Calculated properties

rSCAN run on Ba3HfSn2O9 (barium hafnium tin oxide) [P4/mmm, #123], +1% [110] uniaxial strain finished: effective mass of electrons = 0.28 m_0
GGA-PBE run on Pb2ZrTiO6 (lead zirconium titanium oxide) [P4mm, #99], biaxially strained by -3% in the (100) plane (remark: doubtful) finished: effective mass of electrons = 0.43 m_0
r2SCAN+rVV10 run on CdSnO2 [P4/nmm] finished: effective mass of electrons = 0.45 m_0
WC+SOC run on B1 AgCl, biaxially strained by +0.8% in the (111) plane finished: effective mass of electrons = 0.25 m_0; vs experiment: unstrained AgCl (Fm-3m): electron mass = 0.43 m_e (polaron)
PBE+SOC run on rock-salt TlBr, lattice fixed to that of TlI finished: effective mass of electrons = 0.41 m_0; vs experiment: unstrained TlBr (cubic, Pm-3m): electron mass = 0.5 m_e (polaron)
GGA-PBE run on spinel ZnSc2O4 finished: effective mass of electrons = 0.47 m_0
r²SCAN run on RbTaO3 (rubidium tantalum oxide) [Amm2, #38] finished: effective mass of electrons = 0.49 m_0
PW91 run on Pb2ZrSnO6 [P4/mmm] finished: effective mass of electrons = 0.29 m_0
GGA-PBE run on Mg2ScGa3O8 (magnesium scandium gallium oxide) [Cm, #8], biaxially strained by -0.75% in the (001) plane finished: effective mass of electrons = 0.30 m_0
GGA-PBEsol run on Cu2GaAlTe4 [I-4] (remark: doubtful) finished: effective mass of electrons = 0.20 m_0
revTPSS run on RbCa4AsO3 [P-6m2, #187] finished: effective mass of electrons = 0.38 m_0
r2SCAN+rVV10 run on open-framework Si (Si24) [Cmcm], +3% biaxial strain in the (100) plane, other dimensions held finished: effective mass of electrons = 0.28 m_0; vs experiment: unstrained Si (Fd-3m): electron mass = 0.26 mₑ (a conductivity mass)
GGA-PBE run on ordered Sc0.75In0.25N [C2/m, #12], -1.5% equibiaxial strain in (001), other strain components zero finished: effective mass of electrons = 0.46 m_0
GGA-PBE run on rutile (TiO2), strained +3% in shear between [001] and [100] (remark: doubtful) finished: effective mass of electrons = 0.87 m_0; vs experiment: unstrained TiO2 (anatase, I41/amd): electron mass = 1 m_e (single crystal)
GGA-PBEsol run on GeSi2O6 [C222, #21], +0.5% [100] uniaxial strain finished: effective mass of electrons = 0.54 m_0
PBE+D3(BJ) run on HfCl4 [P2/c], +0.5% uniaxial strain along [001] finished: effective mass of electrons = 2.68 m_0